formula & symmetry & system & method & result & experiment \\
\hline
BaLaCoO4 & P4/nmm & - & r2SCAN & calculated density 6.95 g/cm³; E$_{coh}$ 5.80 eV/atom & - \\
BaCoGeO$_{4}$ & No. 9 & - & r2SCAN+U & net magnetization 0.0 μB per atom & - \\
SrRuRhSi$_{2}$ & No. 119 & - & r2SCAN & calculated density 6.37 g/cm³; energy relative to the most stable decomposition products -16 meV/atom; E$_{coh}$ 5.45 eV/atom; density of states at the Fermi energy 0.40 per eV per atom & - \\
KCrO$_{2}$ & No. 227 & - & r2SCAN & mean atomic volume 12 Å³/atom & KCrO2 (R-3m): volume 11.97 Å³/atom (diffraction) \\
hexagonal LiMnBO$_{3}$ & - & - & PBEsol & calculated density 3.39 g/cm³ & - \\
AgIrF$_{7}$ & No. 12 & - & r2SCAN & mean atomic volume 18 Å³/atom & AgIrF7 (Pnma): volume 15.35 Å³/atom (diffraction) \\
NaFeTi$_{2}$O$_{6}$ & No. 38 & - & r2SCAN & calculated density 3.68 g/cm³; energy relative to the most stable decomposition products 39 meV/atom; E$_{coh}$ 5.91 eV/atom & - \\
LiScZrO$_{4}$ & No. 74 & - & r2SCAN & mean atomic volume 13 Å³/atom & - \\
MgCrO4 & P3121 & - & PBE & formation enthalpy -2.1 eV/atom & MgCrO4 (phase not stated): formation enthalpy -318.3 kcal/mol \\
Ni2CoAl & P4/mmm & - & r2SCAN & bulk modulus K 192 GPa & - \\
FeOCl-type TiOCl & - & - & PBE & calculated density 2.92 g/cm³; energy relative to the most stable decomposition products 13 meV/atom; E$_{coh}$ 5.61 eV/atom; density of states at the Fermi energy 0.60 per eV per atom & density 3.14 g/cm³ (FeOCl type, 293 K, pycnometry) \\
Li$_{5}$Ta$_{3}$S$_{10}$ & No. 12 & no spin & r2SCAN & calculated density 4.46 g/cm³; E$_{coh}$ 4.67 eV/atom & - \\